DFT results

Ba2YSbO6 [R-3]; GAM; atomic volume 15.4 Å^3/atom
Ti2Co [I4/mmm]; LDA; theoretical bandgap 0.00 eV [experimental value: Ti2Co (Fd-3m): band gap 0 eV (a metal, no gap)]
HfMoS3Te [P3m1], (0001) in-plane biaxial strain of -0.8%; rVV10; atomic volume 22.0 Å^3/atom
BaCu4P2 [R-3m]; GGA-PBEsol; electronic density of states near the Fermi level (within about 0.2 eV) 0.282 states/eV per atom; Voigt–Reuss–Hill shear modulus 28.54 GPa; Young's modulus E in the Hill approximation 78.13 GPa; stiffness matrix element C11 172.3 GPa; stiffness matrix element C12 82.63 GPa; stiffness matrix element C13 57.74 GPa
CaPdRuGe2 [I-4m2]; HSE06; electronic density of states near the Fermi level (within about 0.4 eV) 0.267 states/eV per atom
CdSb2 [I4122], (110) in-plane biaxial strain of +1.5%; MACE-MPA-0 (machine-learned potential) (remark: without LO-TO splitting); top zone-centre optical mode 151 cm-1
Cs2TaOBrCl4 [I4mm]; r²SCAN; atomic volume 31.7 Å^3/atom
Al5PAs2Sb2 [R3m]; r²SCAN; atomic volume 24.9 Å^3/atom
Pb2Br2ICl [Pm]; r2SCAN+rVV10 (remark: doubtful: the cell and its end members may not have kept one structure); mixing enthalpy with respect to P21/m PbBrI and P21/m PbBrCl 23.01 meV/atom
AgCdAsO4 [I-4]; MACE-MPA-0 (machine-learned potential); E_f -1.11 eV atom⁻¹
Ca2InGaN2 [P4mm], at a pressure of 9 GPa; LDA; atomic volume 14.9 Å^3/atom
MgAl2B6 [P6/mmm]; optB86b-vdW; atomic volume 8.8 Å^3/atom
In3GaB2Sb6 [P3m1]; WC (remark: doubtful: it includes the strain energy of another functional's geometry); E_f 0.29 eV atom⁻¹
MgHgSn2As3P [P1], +1.5% biaxial strain in the (001) plane; r²SCAN; strain energy per atom 2.661 meV/atom; average in-plane normal stress (+ tensile, − compressive) 1.023 GPa
Cs2Au6Se3S [Cm]; GGA-PBEsol; theoretical smallest valence-to-conduction band gap at the same k-point 1.556 eV
SeOF2 [Pca21]; r2SCAN0; theoretical bandgap 6.60 eV
ferroselite (FeSe2), (010) in-plane biaxial strain of +2%; r²SCAN; strain energy per atom 12.09 meV/atom; average in-plane normal stress (+ tensile, − compressive) 5.746 GPa
Rb3Cr3SeS5 [Cm]; r²SCAN; theoretical bandgap 1.73 eV
HfTi2S6 [P-31m], (0001) in-plane biaxial strain of -1.5%; rVV10; atomic volume 20.2 Å^3/atom
MgCd2ZnS4 [P-42m]; r²SCAN; hole conductivity effective mass (directional harmonic mean) 0.472 m₀; highest Γ-point phonon frequency of the simulation cell 340.5 cm-1; mixing enthalpy with respect to P-43m Mg3ZnS4 and P-43m Cd3ZnS4 0.616 meV/atom
Y6InBiO2 [Fm-3m]; TPSS; atomic volume 21.8 Å^3/atom
KHI2 [I4/mcm], (001) in-plane biaxial strain of +3%; PET-OMat-S (machine-learned potential); atomic volume 38.6 Å^3/atom
Al3BP3Sb [Amm2]; r2SCAN+D3(BJ); atomic volume 19.8 Å^3/atom
MgTiGa2 [P4/mmm], [001] axis strained uniaxially by +1.6%; GGA-PBEsol; atomic volume 16.1 Å^3/atom